Calculated properties

With DFT-PBEsol, we obtain for FeScSiSe in No. 12 (2/2 superlattice) an electronic DOS in a window of about ±0.4 eV centered on the Fermi energy of 0.584 states/eV per atom, a degree of spin polarisation around EF of -28.31 % and a largest single-site spin moment (m_max) of 2.478 μB. With PBEsol+DMFT, we obtain for Co2TiP2 in No. 164 a maximum long-time d-shell magnetic moment in the paramagnetic phase of 0.158 μB, a highest instantaneous on-site magnetic moment of the d electrons of 1.607 μB and a quasiparticle mass renormalization of 1.259. Calculations on 6R-tantalum(IV) sulfide with DFT (LDA) yield an average volume per atom of 17.9 A^3/atom. Experimentally, TaS2 (Fmm2) has a volume of 35.06 Å³/atom (diffraction). Calculations on caesium dichlorobromide (CsBrCl2) in No. 166 with DFT-HSE06 yield a calculated energy gap of 3.89 eV.